crystal  symmetry  case  functional  incompressibility [GPa]  lab value
B2Al4As5P  No. 156  -  r2SCAN  88  -
Ti2O3  Ia-3  on the lattice of Mn2O3  PBEsol  218  unstrained Ti2O3 (R-3c): bulk modulus 206 GPa (powder, synchrotron X-ray diffraction in a diamond anvil cell)